{"compound": "A15 Cr3Pt", "system": "Pm-3n symmetry before relaxation", "observed": "a = 4.706 Å (A15)", "method": "r²SCAN", "theoretical density [g/cm3]": 11.75, "avg. NN distance rNN [angstrom]": 2.383, "unit-cell edge length a [angstrom]": 4.630, "closest interatomic contact involving platinum [angstrom]": 2.588}
{"compound": "PbGePAs", "space_group": "R3m", "method": "PBE+D3(BJ)", "theoretical density [g/cm3]": 5.567, "avg. NN distance rNN [angstrom]": 2.442, "unit-cell edge length a [angstrom]": 3.927, "c-axis length [angstrom]": 25.85, "average distance from the Ge site to its 4 nearest neighbors [angstrom]": 2.460}
{"compound": "GaAlP2", "space_group": "P-4m2", "method": "GGA-PBE", "theoretical density [g/cm3]": 3.155, "avg. NN distance rNN [angstrom]": 2.382, "unit-cell edge length a [angstrom]": 3.896, "c-axis length [angstrom]": 5.500, "average distance from the P site to its 4 nearest neighbors [angstrom]": 2.385}
{"compound": "HfMo", "space_group": "P-6m2", "method": "GGA-PBEsol", "theoretical density [g/cm3]": 12.36, "avg. NN distance rNN [angstrom]": 2.777, "unit-cell edge length a [angstrom]": 3.208, "c-axis length [angstrom]": 4.138, "average distance from the Mo site to its 12 nearest neighbors [angstrom]": 2.992}
{"compound": "orthorhombic barium fluoride", "space_group": "Pnma", "observed": "density 5.409 g/cm³ (orthorhombic)", "method": "GGA-PBEsol", "theoretical density [g/cm3]": 5.561, "avg. NN distance rNN [angstrom]": 2.606, "cell length b [angstrom]": 4.013, "average distance from the Ba site to its 7 nearest neighbors [angstrom]": 2.648}
{"compound": "B1 yttrium bismuthide", "observed": "a = 6.261 Å", "method": "GGA-PBE", "theoretical density [g/cm3]": 7.813, "avg. NN distance rNN [angstrom]": 3.163, "unit-cell edge length a [angstrom]": 6.327, "average distance from the Bi site to its 6 nearest neighbors [angstrom]": 3.163}
{"compound": "OsGe", "space_group": "P2_13", "method": "GGA-PBEsol", "theoretical density [g/cm3]": 15.03, "avg. NN distance rNN [angstrom]": 2.439, "unit-cell edge length a [angstrom]": 4.880, "average distance from the Ge site to its 4 nearest neighbors [angstrom]": 2.468}
{"compound": "GaAlSb2", "space_group": "P-4m2", "method": "GGA-PBEsol", "theoretical density [g/cm3]": 4.904, "avg. NN distance rNN [angstrom]": 2.653, "unit-cell edge length a [angstrom]": 4.338, "c-axis length [angstrom]": 6.121, "average distance from the Sb site to its 4 nearest neighbors [angstrom]": 2.655}
{"compound": "PdCo", "space_group": "R-3m", "method": "GGA-PBE", "theoretical density [g/cm3]": 10.28, "avg. NN distance rNN [angstrom]": 2.647, "unit-cell edge length a [angstrom]": 2.680, "c-axis length [angstrom]": 12.89, "average distance from the Pd site to its 12 nearest neighbors [angstrom]": 2.664}
{"compound": "Ta6AlSb", "space_group": "Pm-3", "method": "GGA-PBE", "theoretical density [g/cm3]": 14.13, "avg. NN distance rNN [angstrom]": 2.683, "unit-cell edge length a [angstrom]": 5.255, "average distance from the Ta site to its 14 nearest neighbors [angstrom]": 3.054}
{"compound": "B3N2As", "space_group": "P63/mmc", "method": "rVV10", "theoretical density [g/cm3]": 2.982, "avg. NN distance rNN [angstrom]": 1.685, "unit-cell edge length a [angstrom]": 2.918, "c-axis length [angstrom]": 20.44, "average distance from the As site to its 3 nearest neighbors [angstrom]": 1.685}
{"compound": "Na2PtO6", "space_group": "R-3", "method": "GGA-PBE", "theoretical density [g/cm3]": 5.262, "avg. NN distance rNN [angstrom]": 1.726, "unit-cell edge length a [angstrom]": 6.115, "average distance from the Pt site to its 6 nearest neighbors [angstrom]": 2.035}
{"compound": "AlGa2N3", "space_group": "P3m1", "method": "r²SCAN", "theoretical density [g/cm3]": 5.202, "avg. NN distance rNN [angstrom]": 1.917, "unit-cell edge length a [angstrom]": 3.153, "c-axis length [angstrom]": 7.727, "average distance from the N site to its 4 nearest neighbors [angstrom]": 1.932}
{"compound": "CuFeHf2O6", "space_group": "R3", "method": "GGA-PBE", "theoretical density [g/cm3]": 7.945, "avg. NN distance rNN [angstrom]": 2.040, "unit-cell edge length a [angstrom]": 5.389, "c-axis length [angstrom]": 14.27, "average distance from the Hf site to its 6 nearest neighbors [angstrom]": 2.110}
{"compound": "TaW2Mo3C6", "space_group": "P3m1", "method": "r²SCAN", "theoretical density [g/cm3]": 11.88, "avg. NN distance rNN [angstrom]": 2.196, "unit-cell edge length a [angstrom]": 2.934, "c-axis length [angstrom]": 17.04, "average distance from the Ta site to its 6 nearest neighbors [angstrom]": 2.266}
{"compound": "In3GaP4", "space_group": "P-43m", "method": "GGA-PBEsol", "theoretical density [g/cm3]": 4.658, "avg. NN distance rNN [angstrom]": 2.443, "unit-cell edge length a [angstrom]": 5.767, "average distance from the P site to its 4 nearest neighbors [angstrom]": 2.499}
{"compound": "BaZn4Si3", "space_group": "P4/mmm", "method": "GGA-PBE", "theoretical density [g/cm3]": 5.186, "avg. NN distance rNN [angstrom]": 2.651, "unit-cell edge length a [angstrom]": 4.473, "c-axis length [angstrom]": 7.733, "average distance from the Zn site to its 11 nearest neighbors [angstrom]": 2.952}
{"compound": "PtCoSi", "space_group": "F-43m", "method": "GGA-PBEsol", "theoretical density [g/cm3]": 11.57, "avg. NN distance rNN [angstrom]": 2.360, "unit-cell edge length a [angstrom]": 5.451, "average distance from the Co site to its 4 nearest neighbors [angstrom]": 2.360}
{"compound": "Fe2Co3Ni3", "space_group": "Pmmm", "method": "GGA-PBEsol", "theoretical density [g/cm3]": 9.123, "avg. NN distance rNN [angstrom]": 2.450, "unit-cell edge length a [angstrom]": 3.474, "cell length b [angstrom]": 3.509, "c-axis length [angstrom]": 6.937, "average distance from the Co site to its 12 nearest neighbors [angstrom]": 2.464}
{"compound": "BAlN2", "space_group": "P-6m2", "method": "GGA-PBEsol", "theoretical density [g/cm3]": 3.203, "avg. NN distance rNN [angstrom]": 1.705, "unit-cell edge length a [angstrom]": 2.954, "average distance from the B site to its 3 nearest neighbors [angstrom]": 1.705}
{"compound": "Na9Si4", "space_group": "Cmcm", "method": "r²SCAN", "theoretical density [g/cm3]": 1.736, "avg. NN distance rNN [angstrom]": 2.841, "unit-cell edge length a [angstrom]": 5.117, "cell length b [angstrom]": 8.862, "c-axis length [angstrom]": 26.94, "average distance from the Si site to its first coordination shell [angstrom]": 2.956}
{"compound": "MgZn5Se6", "space_group": "R3", "method": "GGA-PBEsol", "theoretical density [g/cm3]": 4.952, "avg. NN distance rNN [angstrom]": 2.452, "unit-cell edge length a [angstrom]": 6.964, "c-axis length [angstrom]": 19.76, "average distance from the Se site to its 4 nearest neighbors [angstrom]": 2.466}
{"compound": "rock salt scandium nitride", "space_group": "Fm-3m", "system": "(001) biaxial strain, ε = -2%", "observed": "unstrained ScN (cubic, Fm-3m): density 4.21 g/cm³ (theoretical (fully dense) density)", "method": "GGA-PBEsol", "theoretical density [g/cm3]": 4.535, "avg. NN distance rNN [angstrom]": 2.188, "shortest center-to-vertex distance in the N coordination polyhedron [angstrom]": 2.188, "longest center-to-vertex distance in the N coordination polyhedron [angstrom]": 2.255, "strain along the (001) plane normal [%]": 1.023}
{"compound": "Cs3HBr2", "space_group": "P-6m2", "method": "GGA-PBE", "theoretical density [g/cm3]": 3.416, "avg. NN distance rNN [angstrom]": 3.540, "unit-cell edge length a [angstrom]": 4.875, "c-axis length [angstrom]": 13.21, "average distance from the H site to its 6 nearest neighbors [angstrom]": 3.431}